Simulation summary

With WC, we obtain for tetragonal CeNi2Si2 (I4/mmm) (on the lattice of CeNi2As2) a D(E) averaged from about 0.2 eV below to about 0.2 eV above EF of 1.316 states/eV per atom.

Calculations on B20 manganese monosilicide (-2.4% biaxial strain in the (001) plane, other dimensions held) with PBE yield a D(E) averaged from about 0.2 eV below to about 0.2 eV above EF of 0.660 states/eV per atom, a degree of spin polarisation around EF of -33.52 % and a largest on-site spin moment of 0.924 Bohr magnetons. Experiment gives unstrained MnSi (cubic B20, P213) an ordered moment of 0.4 μB (for Mn, 0 K).

Calculations on Hf4CN3 (R-3m) with PBEsol yield a D(E) averaged from about 0.2 eV below to about 0.2 eV above EF of 0.273 states/eV per atom.

With PBE, we obtain for orthorhombic FeCoB (Ima2) (-1% biaxial strain in the (001) plane) a D(E) averaged from about 0.2 eV below to about 0.2 eV above EF of 0.679 states/eV per atom, a degree of spin polarisation around EF of -21.03 %, a largest on-site spin moment of 2.091 Bohr magnetons, an E_strained − E_unstrained of 2.891 meV/atom and a mean in-plane normal stress in the tension-positive convention of -4.509 GPa.

Calculations on trigonal PbZrNAs (P3m1) with PBE yield a D(E) averaged from about 0.2 eV below to about 0.2 eV above EF of 0.454 states/eV per atom and an average vF of 6.185 10⁵ m/s.

Calculations on rhombohedral ZnP3 (R-3m) with PBE yield a D(E) averaged from about 0.2 eV below to about 0.2 eV above EF of 0.500 states/eV per atom.

Calculations on MoTiN2 (R-3m) with PBE yield a D(E) averaged from about 0.2 eV below to about 0.2 eV above EF of 0.535 states/eV per atom and an average vF of 5.481 10⁵ m/s.

With r2SCAN+rVV10, we obtain for orthorhombic Pd4Ge2Si3 (Amm2) a D(E) averaged from about 0.2 eV below to about 0.2 eV above EF of 0.332 states/eV per atom.

With PBE, we obtain for CsCl-type RhMg (Pm-3m) (remark: doubtful) a D(E) averaged from about 0.2 eV below to about 0.2 eV above EF of 0.598 states/eV per atom.

Calculations on hexagonal diplatinum silicide (Pt2Si) (P63/mmc) (at 10 GPa) with r2SCAN yield a D(E) averaged from about 0.2 eV below to about 0.2 eV above EF of 0.396 states/eV per atom.

With MS2, we obtain for cubic CeMg (Pm-3m) (remark: doubtful) a D(E) averaged from about 0.2 eV below to about 0.2 eV above EF of 1.554 states/eV per atom.

Calculations on tetragonal CoNi2Si6 (I4/mmm) with PBE yield a D(E) averaged from about 0.2 eV below to about 0.2 eV above EF of 0.150 states/eV per atom.

Calculations on orthorhombic AlP3N4 (Pmm2) with PBE+D3(BJ) yield a D(E) averaged from about 0.2 eV below to about 0.2 eV above EF of 0.259 states/eV per atom.

Calculations on trigonal WMoN2 (P-3m1) (+2.25% shear strain between [1-100] and [0001]) with PBE yield a D(E) averaged from about 0.2 eV below to about 0.2 eV above EF of 0.434 states/eV per atom and an average vF of 7.386 10⁵ m/s.

With PBEsol, we obtain for orthorhombic Pb4C3Ge (Amm2) a D(E) averaged from about 0.2 eV below to about 0.2 eV above EF of 0.188 states/eV per atom.

With r2SCAN, we obtain for cubic Al3NiN (Pm-3m) (on the lattice of Fe3NiN) a D(E) averaged from about 0.2 eV below to about 0.2 eV above EF of 0.221 states/eV per atom and a largest on-site spin moment of 0.000 Bohr magnetons.

With r2SCAN, we obtain for trigonal TiVMoN3 (P3m1) a D(E) averaged from about 0.2 eV below to about 0.2 eV above EF of 0.499 states/eV per atom.

Calculations on hexagonal TaNbN2 (P-6m2) with WC yield a D(E) averaged from about 0.2 eV below to about 0.2 eV above EF of 0.188 states/eV per atom and an average vF of 4.595 10⁵ m/s.

With LDA, we obtain for cubic Zr3VC4 (Pm-3m) (-2% biaxial strain in the (110) plane) a D(E) averaged from about 0.2 eV below to about 0.2 eV above EF of 0.326 states/eV per atom, an E_strained − E_unstrained of 16.91 meV/atom and a mean in-plane normal stress in the tension-positive convention of -12.06 GPa.

With r2SCAN, we obtain for tetragonal ZrNbN2 (P4/mmm) a D(E) averaged from about 0.2 eV below to about 0.2 eV above EF of 0.440 states/eV per atom.

Calculations on rhombohedral Hg2SSe (R-3m) with TPSS yield a D(E) averaged from about 0.2 eV below to about 0.2 eV above EF of 0.459 states/eV per atom and an average vF of 5.229 10⁵ m/s.

Calculations on TaTiS3Te (P3m1) with r2SCAN yield a D(E) averaged from about 0.2 eV below to about 0.2 eV above EF of 0.674 states/eV per atom.

Calculations on monoclinic Ni2PAs (C2/m) with PBE yield a D(E) averaged from about 0.2 eV below to about 0.2 eV above EF of 0.438 states/eV per atom.

With LDA, we obtain for Hg2AsI (R3m) a D(E) averaged from about 0.2 eV below to about 0.2 eV above EF of 0.065 states/eV per atom, an isotropic shear modulus μ (Hill approximation) of 7.05 GPa, an E_Hill of 19.92 GPa, an elastic tensor component C33 of 47.86 GPa and an elastic tensor component C44 of 2.42 GPa.

Calculations on tetragonal BaRu2P2 (I4/mmm) (on the lattice of BaRu2As2) with revPBE yield a D(E) averaged from about 0.2 eV below to about 0.2 eV above EF of 0.347 states/eV per atom.

Calculations on trigonal CoCu (P3m1) (on the lattice of CoAl) with PBE yield a D(E) averaged from about 0.2 eV below to about 0.2 eV above EF of 0.643 states/eV per atom, an average vF of 4.124 10⁵ m/s, a degree of spin polarisation around EF of -49.04 % and a largest on-site spin moment of 1.817 Bohr magnetons.

Calculations on rhombohedral Ta3Nb2C5 (R-3m) with r2SCAN yield a D(E) averaged from about 0.2 eV below to about 0.2 eV above EF of 0.334 states/eV per atom.

Calculations on Sn4C3Ge (P3m1) with LDA yield a D(E) averaged from about 0.2 eV below to about 0.2 eV above EF of 0.227 states/eV per atom.

With LDA, we obtain for rhombohedral Hf5CN4 (R-3m) a D(E) averaged from about 0.2 eV below to about 0.2 eV above EF of 0.294 states/eV per atom.

With r2SCAN, we obtain for CrCo2Si (Fm-3m) a D(E) averaged from about 0.2 eV below to about 0.2 eV above EF of 0.475 states/eV per atom, an average vF of 2.415 10⁵ m/s, a degree of spin polarisation around EF of 99.95 % and a largest on-site spin moment of 2.182 Bohr magnetons.

Calculations on tetragonal VCoB2 (I-4m2) (at 2.5 GPa) with optB88-vdW yield a D(E) averaged from about 0.2 eV below to about 0.2 eV above EF of 0.497 states/eV per atom.

With r2SCAN+D3(BJ), we obtain for cubic lutetium dihydride (+1.5% biaxial strain in the (110) plane, other dimensions held) a D(E) averaged from about 0.2 eV below to about 0.2 eV above EF of 0.184 states/eV per atom, an average vF of 7.612 10⁵ m/s, an E_strained − E_unstrained of 3.004 meV/atom and a mean in-plane normal stress in the tension-positive convention of 3.727 GPa.